{"formula": "monoclinic CoNbO4", "sg": "C2/m, monoclinic", "case": "spin polarisation off", "xc": "r2SCAN+U", "heat of formation [eV atom⁻¹]": -2.21}
{"formula": "tetragonal In2AlClF4", "sg": "P4/mmm, tetragonal", "xc": "HSE06", "theoretical direct gap E_g^dir [eV]": 2.78}
{"formula": "triclinic Li2CoTcO4", "sg": "P-1, triclinic", "xc": "r2SCAN+U", "largest site-resolved magnetic moment [μB]": 2.59, "volume magnetization μ_0M [T]": 0.47, "ferromagnetic stabilization energy relative to the lowest competing magnetic order [meV per magnetic atom]": -116}
{"formula": "hcp platinum monohydride", "xc": "r²SCAN", "H s partial density of states at the Fermi level [per eV per atom of any kind]": 0.029}
{"formula": "Mn2O3", "sg": "C2/c", "xc": "HSE06", "E_g (HSE06) [eV]": 1.54, "expt.": "Mn2O3 (ζ, perovskite, P-1): band gap = 0.45 eV (direct)"}
{"formula": "orthorhombic Cr3MnB4", "sg": "Pmm2, orthorhombic", "xc": "PBE", "heat of formation [eV atom⁻¹]": -0.51}
{"formula": "vacancy-ordered double perovskite potassium bromoplatinate", "xc": "r2SCAN+D3", "heat of formation [eV atom⁻¹]": -1.15, "expt.": "formation enthalpy = -1033.4 kJ/mol, or -1.1901 eV/atom (single crystal, 298 K)"}
{"formula": "hexagonal Ti9Be4B8Te3", "sg": "P-62m, hexagonal", "xc": "r²SCAN", "shear modulus μ [GPa]": 146, "Young's modulus E [GPa]": 338}
{"formula": "K2Li2TiS4", "sg": "I-42m", "xc": "HSE06", "theoretical bandgap energy [eV]": 3.76}
{"formula": "cubic Mg3ZnSe4", "sg": "P-43m, cubic", "xc": "r2SCAN+rVV10", "heat of formation [eV atom⁻¹]": -1.28}
{"formula": "tetragonal TmIr2PtB", "sg": "P4/mmm, tetragonal", "xc": "PBE", "heat of formation [eV atom⁻¹]": -0.72}
{"formula": "orthorhombic LiMgFeF6", "sg": "Cmmm, orthorhombic", "case": "element: Li", "xc": "r2SCAN+U", "theoretical band gap after complete Li removal [eV]": 0.14}
{"formula": "YGe", "sg": "Pnma", "xc": "PBE", "heat of formation [eV atom⁻¹]": -0.90}
{"formula": "tetragonal LiCuGa2Se4", "sg": "I-4, tetragonal", "xc": "r²SCAN", "volume per atom [Å³ per atom]": 22.4}
{"formula": "orthorhombic dilithium chromate (Li2CrO4)", "sg": "Ccce, orthorhombic", "case": "spin polarisation off", "xc": "r2SCAN+rVV10", "D_calc [g/cc]": 2.85, "E_coh [eV atom⁻¹]": 4.67, "expt.": "Li2CrO4 (phenacite structure, R-3): density = 2.426 g/cm³"}
{"formula": "epsilon-silver vanadium oxide", "xc": "PBE", "volume per atom [Å³ per atom]": 12.6, "expt.": "volume = 12.13 Å³/atom (diffraction)"}
{"formula": "trigonal YMn2As2", "sg": "P-3m1, trigonal", "xc": "r²SCAN", "D_calc [g/cc]": 5.73, "signed distance to the hull of all other phases (positive above) [meV/atom]": 2, "E_coh [eV atom⁻¹]": 4.21, "electronic density of states at the Fermi level N(E_F) [per eV per atom]": 0.42}
{"formula": "tetragonal CsInTe2", "sg": "I-42d, tetragonal", "xc": "r²SCAN", "D_calc [g/cc]": 4.71, "signed distance to the hull of all other phases (positive above) [meV/atom]": 53, "E_coh [eV atom⁻¹]": 2.79}
{"formula": "paolovite (Pd2Sn)", "xc": "r²SCAN", "volume per atom [Å³ per atom]": 16.8}
{"formula": "YCo5", "sg": "Cmmm", "xc": "r²SCAN", "magnetovolume expansion [%]": 8.22, "unit-cell deformation Σ_M between spin-polarised and non-spin-polarised structures [%]": 1.90}
{"formula": "orthorhombic InAlCl4", "sg": "Pnma, orthorhombic", "xc": "r²SCAN", "clamped-ion permittivity ε_∞ computed with the r2SCAN functional": 3.15}
{"formula": "MgMn", "sg": "Pm-3m", "xc": "r²SCAN", "magnetic moment [Bohr magnetons per atom]": 0.00}
{"formula": "KAgCl2F", "sg": "P4/mmm", "xc": "r²SCAN", "magnetic moment [Bohr magnetons per atom]": 0.00}
{"formula": "cubic CsH7", "sg": "P213, cubic", "xc": "r²SCAN", "magnetic moment [Bohr magnetons per atom]": 0.00}